Task: estimate the r2SCAN+U result for tetragonal CoFeVO4 [P41].
Answer: magnetic moment 0.00 μB per atom

Q: What does hybrid DFT (HSE06) give for monoclinic PdAsP [Cc]?
A: The computed bandgap energy is 1.03 eV.
Experiment gives PdAsP (phase not stated) a band gap of 0.45 eV.

Task: estimate the r2SCANh result for tetragonal GaSiAs [P41212].
Answer: formation energy -0.20 eV per atom

Task: estimate the isotropic Eliashberg theory in r2SCAN result for cubic Zr6TaN8 [Fm-3m].
Answer: isotropic Eliashberg T_c 9.1 K

Task: estimate the r2SCAN+rVV10 result for triclinic GaSO3Cl2F [P1].
Answer: calculated density 2.52 g/cm3, energy relative to competing phases 33 meV/atom and cohesive energy E_c 3.79 eV per atom

Q: What does PBE0 give for Cs2WO2Cl4 [Imm2]?
A: The atomic volume is 30.2 Å³/atom.

Task: estimate the r2SCAN+rVV10 result for GeSiSe3 [C2/m].
Answer: lattice contribution to the thermal conductivity at 300 K, maximized over direction (Boltzmann equation, r2SCAN functional) 10.00 W/m-K

Task: estimate the r2SCAN+U result for Ba5Ni6O12 [P1] (remark: the magnetic order is undecided).
Answer: largest local moment 0.78 Bohr magnetons, saturation magnetic polarisation J_s 0.00 T and FM stabilisation energy against the most favourable competing order -0.7 meV per magnetic atom

Task: estimate the GW (G₀W₀@r2SCAN) result for tetragonal MgBeS2 [I-42d].
Answer: computed bandgap energy 5.10 eV

Q: What does DFT (r2SCAN) give for Yb2Al2O5 [Pnma]?
A: The magnetic moment is 0.00 μB per atom.

Task: estimate the DFT (r2SCAN) result for the (311) surface of double perovskite Sr2AlTaO6 [Fm-3m].
Answer: ionization potential 5.15 eV

Q: What does r2SCAN+rVV10 give for orthorhombic Ge3Se2S [Pnma]?
A: The formation energy is -0.23 eV per atom.

Task: estimate the DFT (r2SCAN) result for monoclinic W3RuP4 [Pm].
Answer: compression modulus 228 GPa

Q: What does DFT (r2SCAN) give for spinel MnSc2S4?
A: The G is 30 GPa and the E-modulus is 79 GPa.

Task: estimate the r2SCAN+rVV10 result for WO3 [Pnma].
Answer: compression modulus 78 GPa
As measured, WO3 (P21/c) has a bulk modulus of 27 GPa.

Q: What does r2SCAN+rVV10 give for HgGa2Si2Se2 [R-3m]?
A: The G is 19 GPa and the E-modulus is 47 GPa.

Q: What does DFT (r2SCAN) give for hexagonal SrNd3Te4 [P63mc]?
A: The intermediate principal plasma energy normalized to the largest is 1, the α_sol (flat surface) is 57 %, the visible light transmittance of a film 10 nm thick is 78 %, the localized surface plasmon resonance quality factor −ε_1/ε_2 at 633 nm is 0.22, the R at 633 nm is 29 % and the polarization contrast in reflectance at 633 nm is 20 points.

Q: What does DFT (r2SCAN) give for triclinic Sr2LaAgHf2Zr2O12 [P1]?
A: The computed min. direct gap is 3.78 eV.

Q: What does hybrid DFT (HSE06) give for cubic InTaF6 [Fm-3m]?
A: The computed bandgap energy is 4.69 eV.

Task: estimate the r2SCAN+rVV10 result for monoclinic BeSiB2S6 [C2].
Answer: calculated density 2.64 g/cm3, energy relative to competing phases 83 meV/atom and cohesive energy E_c 4.61 eV per atom

Task: estimate the DFT-PBEsol result for a (001)-oriented tetragonal Rb2Zn2P2Cl surface [I4/mmm].
Answer: γ_surf 0.33 J m-2

Task: estimate the r2SCAN+U result for monoclinic CuMo2O7 [P2/c] (remark: without LO-TO splitting).
Answer: maximum zone-center phonon frequency (no LO-TO splitting) 1002 cm-1

Task: estimate the DFT-PBEsol result for orthorhombic CaAg2 [Imma].
Answer: formation energy -0.28 eV per atom
Experiment gives it a formation enthalpy of -72 kJ/mol (by solution calorimetry).

Q: What does DFT (r2SCAN) give for tetragonal Li2EuHfF8 [I-4] (remark: the magnetic order is undecided)?
A: The magnetic moment is 0.58 μB per atom.